HfZr2Zn3 (P4/mmm)
functional: PBEsol
remark: without LO-TO splitting
top optical phonon: 199 cm⁻¹

ScCu5 (P6/mmm), Ag substituting for Cu (6-fold site), 1 in 30
functional: optB88-vdW
density of states within about 0.4 eV of the Fermi level: 0.596 states/eV per atom

Mg3La3AuIn2 (P31m, #157), neutral In monovacancy (V_{In}), 27 atoms/cell
functional: r2SCAN
density of states within about 0.4 eV of the Fermi level: 0.767 states/eV per atom

zirconium monosulfide (ZrS) (P4/nmm, #129), substitutional Fe impurity at the Zr site (Fe_{Zr}), 1/16 substitution
functional: PBEsol
substitution energy: 2.1 eV

Rh3InGaS2 (R-3m)
functional: HSE06
energy of formation: -0.7 eV per atom

ZrPd6Ga (P4/mmm), neutral Pd vacancy (next to 8 Pd and 4 Zr), 32-atom cell, from the pure elements
functional: HSE06
remark: doubtful: it includes the strain energy of another functional's geometry
defect formation energy: 2.3 eV

Fe2Pd3Au (P4/mmm, #123), (110) surface plane, 5.8 Å thin film
functional: PBEsol
surface energy: 1.9 J/m²

TaPt2Se3Te3 (Cm, #8), (010) surface plane, 7.7 Å thin film
functional: HSE06
remark: doubtful: it includes the strain energy of another functional's geometry
surface energy: 0.4 J/m²

Si8GeCSn6 (Cm, #8)
functional: r2SCAN
volume: 24 Å³ per atom

Hf3Rh2CuGaAl2 (Amm2), (010) surface, 6.2 Å film
functional: r2SCAN
surface energy: 2.3 J/m²

GaAl7P7As (Cm, #8), substitutional Sn impurity at the Al site (Sn_{Al}) (site 1 of 7), 1/14 substitution
functional: HSE06
theoretical widest gap near the Fermi level: 2.030 eV
theoretical gap between filled and empty levels: 0.000 eV

stishovite (silica)
functional: r2SCAN
volume: 8 Å³ per atom
measured: volume = 7.75 Å³/atom (diffraction)

Ta5Pt (Cmmm), (010) surface, 13.5 Å film
functional: EAM (force field)
surface energy: 2.1 J/m²

PbMn2I6 (C2/m, #12), neutral antisite Pb on the I sublattice (Pb_{I}) (next to 1 Mn and 2 Pb), 36-atom host supercell, chemical potentials taken from the elemental phases
functional: MACE-MPA-0+D3(BJ) (machine-learned potential)
defect formation energy: 2.8 eV

In2CrAlO6 (R3, #146)
functional: PBEsol+DMFT
largest lasting moment of a d shell in the paramagnet: 2.936 μB
largest instantaneous moment of a d shell: 3.066 μB

CoPt3 (Pm-3m, #221), substitutional Cu impurity at the Co site (Cu_{Co}), 1/8 substitution
functional: HISS
density of states within about 0.4 eV of the Fermi level: 0.470 states/eV per atom
spin polarisation near the Fermi level: 4.99 %
net spin moment of the cell: 24.01 μB
largest spin moment on one atom: 2.553 μB